Computed values

The (230) surface of Mg3ZnSe4 (Pmn21) was studied in r²SCAN+rVV10, where its surface energy equals 0.56 J/m².

Within the study of adsorption in BEEF-vdW (on RPBE's structures), a (10-12)-oriented surface of Ni2HfSb (P63/mmc) is found to have a spread of the adsorption energy of CH3 over BEEF-vdW's ensemble of 0.14 eV.

VCrB4 (P6/mmm) was studied in r2SCAN meta-GGA, where its bulk modulus equals 255 GPa.

Within r2SCAN meta-GGA, the (011) surface of ThCu5In (Pnma) is found to have an adsorption energy of H by r2SCAN of -0.63 eV, an adsorption energy of CH3 by r2SCAN of 0.21 eV and an adsorption energy of H less that of CH3 by r2SCAN of -0.84 eV.

A (001)-oriented surface of Y2Ir2Al (Immm) was studied in DFT-LDA, where its work function equals 2.85 eV.

ordered In1.5Ga0.5O3 (R-3) was studied in G0W0@r²SCAN (with r²SCAN's spin-orbit coupling added), where its calculated least direct gap by G0W0 with spin-orbit coupling equals 3.49 eV and its calculated excess of the least direct gap over the band gap by G0W0 with spin-orbit coupling equals 0.10 eV.

Within r²SCAN+rVV10, La2ZnTiO6 (P21/c) is found to have a density of 6.61 g/cm³, an energy above competing phases of -28 meV/atom and a cohesive energy of 6.55 eV/atom.

Zr5C4 (R-3m) was studied in DFT (PBEsol), where its volume equals 14.2 Å³ per atom.

Within DD-RSH-CAM with spin-orbit coupling, calcite-type InBO3 is found to have a calculated band gap of 6.39 eV. Experiment gives it a band gap of 5.3 eV (calcite type, powder).

ordered Ga0.75Al0.25P (I-42m) was studied in r²SCANh, where its volume equals 20.2 Å³ per atom.

A (100)-oriented surface of Sc6Rh2Sn (Immm) was studied in r2SCAN meta-GGA, where its adsorption energy of O by r2SCAN equals -3.52 eV, its adsorption energy of CO by r2SCAN equals -2.73 eV and its adsorption energy of O less that of CO by r2SCAN equals -0.796 eV.

Within r2SCAN meta-GGA, Pt32O (Pm-3m) (spin-paired calculation) is found to have a formation energy of 0.10 eV per atom.

Within r2SCAN meta-GGA, orthorhombic Ni2Ge is found to have a density of 9.10 g/cm³, a cohesive energy of 4.65 eV/atom and a states at Fermi level of 0.506 per eV per atom.

Within r²SCAN+rVV10, VZn6 (Fm-3m) is found to have a density of 6.86 g/cm³, an energy above competing phases of 58 meV/atom, a cohesive energy of 2.15 eV/atom and a states at Fermi level of 0.45 per eV per atom.

Within r²SCAN+rVV10, Li2SnI6 (P-31m) is found to have a shear modulus of 7 GPa and a Young's modulus of 18 GPa.

Ca3Ag3SiP2 (P-62m) was studied in r2SCAN meta-GGA, where its volume equals 20.0 Å³ per atom.

β-NaVO3 (Pnma) was studied in r²SCAN+rVV10, where its volume equals 13.2 Å³ per atom. Experimentally, NaVO3 (Pnma) has a volume of 13.85 Å³/atom (diffraction).

Within r2SCAN meta-GGA, a (111)-oriented surface of LaPd3Pt2 (Cmmm) is found to have a surface energy of 1.64 J/m².

Within r2SCAN meta-GGA, Sc4SeS4 (I4/m) is found to have a density of 3.58 g/cm³, an energy above competing phases of 15 meV/atom, a cohesive energy of 5.54 eV/atom and a states at Fermi level of 0.36 per eV per atom.

Within r²SCAN+rVV10, zinc-blende BePo (F-43m) is found to have a formation energy of -0.12 eV per atom.

Within r2SCAN meta-GGA, Nb5In (C2/m) is found to have a net magnetic moment of 0.00 μB per atom.

Within r2SCAN meta-GGA, the (112) surface of ZrFe2SiC (Cmcm) is found to have an adsorption energy of H by r2SCAN of -0.897 eV, an adsorption energy of CO by r2SCAN of -2.11 eV and an adsorption energy of H less that of CO by r2SCAN of 1.22 eV.

Within r²SCAN+rVV10, a (112)-oriented surface of Hf2Ge (I4/mcm) is found to have a surface energy of 2.38 J/m².

Within HSE06 hybrid DFT, Ga4Al2O9 (P-3c1) is found to have a volume of 9.2 Å³ per atom.

Within HSE06 hybrid DFT, ordered ZnTe0.25Se0.75 (R3m) is found to have a calculated band gap of 1.48 eV.

Y2Te3 (Fddd) (spin-paired calculation) was studied in r²SCAN+rVV10, where its formation energy equals -1.69 eV per atom.

Within r²SCAN+rVV10, Zn2As2O7 (C2/m) is found to have a net magnetic moment of 0.00 μB per atom.

Within r2SCAN meta-GGA, ScPd4In3 (I4/mmm) is found to have a volume of 17.4 Å³ per atom.

Ba8Zn7Rh(CO3)8F16 (Pm) was studied in HSE06 hybrid DFT, where its calculated band gap equals 3.44 eV.

Within an optimally tuned hybrid with spin-orbit coupling, Cs3ReN3 (P21/c) is found to have a calculated band gap of 2.69 eV.

Within r2SCAN meta-GGA, a (100)-oriented surface of ullmannite-type PdSbTe is found to have an adsorption energy of O by r2SCAN of 1.39 eV, an adsorption energy of CO by r2SCAN of -0.46 eV and an adsorption energy of O less that of CO by r2SCAN of 1.849 eV.

Within r2SCAN meta-GGA, the (001) surface of Ti2NbGa (Cmcm) is found to have a work function of 4.29 eV.